Computed values

[SCAN] trigonal ordered Sn0.8Si0.2S0.8Se1.2 [P3m1]: calculated smallest direct gap = 1.004 eV
[hybrid DFT (HSE06)] monoclinic CdSbP [C2], uniaxial strain ε = +1% along [100]: calculated smallest direct gap = 1.368 eV, energy relative to the unstrained cell = 0.493 meV/atom, uniaxial stress, positive in tension = 0.584 GPa
[DFT (PBEsol)] coesite (SiO2) [C2/c], -1.2% biaxial strain in the (100) plane: calculated smallest direct gap = 5.918 eV; vs lab value: unstrained SiO2 (P42/mnm): optical gap 8.75 eV (single crystal, 290 K, optical absorption threshold)
[DD-r2SCANH] monoclinic KMgCuSe2 [P2/c]: calculated smallest direct gap = 4.239 eV
[DFT (LDA)] tetragonal Ca4AsSbO [I4mm], +1.6% biaxial strain parallel to (100): calculated smallest direct gap = 1.054 eV
[hybrid DFT (HSE06)] rhombohedral ordered Ga0.5Al0.5N [R-3m], uniaxial strain ε = +1.6% along [11-20]: calculated smallest direct gap = 4.045 eV
[hybrid DFT (HSE06)] rhombohedral ordered Ga0.2In0.8As0.6P0.4 [R3m]: calculated smallest direct gap = 0.543 eV
[r2SCAN-L] CdI2-type silicon disulfide, +3.6% [11-20]/[0001] shear strain: calculated smallest direct gap = 2.150 eV
[hybrid DFT (HSE06)] monoclinic ordered Mg0.25Zn0.75S [C2/m], cell parameters taken from MgCd3S4: calculated smallest direct gap = 2.401 eV; vs lab value: Mg0.25Zn0.75S (alloy, P63mc): band gap 3.95 eV (film, 300 K, optical transmission)
[hybrid DFT (HSE06)] orthorhombic BaGa2Te4 [Cccm], cell parameters taken from SrGa2Te4: calculated smallest direct gap = 1.307 eV
[DFT (LDA)] trigonal InAl2N3 [P-3m1], at 6 GPa: calculated smallest direct gap = 3.233 eV
[evGW0@r2SCAN] tetragonal Mg3BeP2O [P4/mmm]: calculated smallest direct gap = 1.298 eV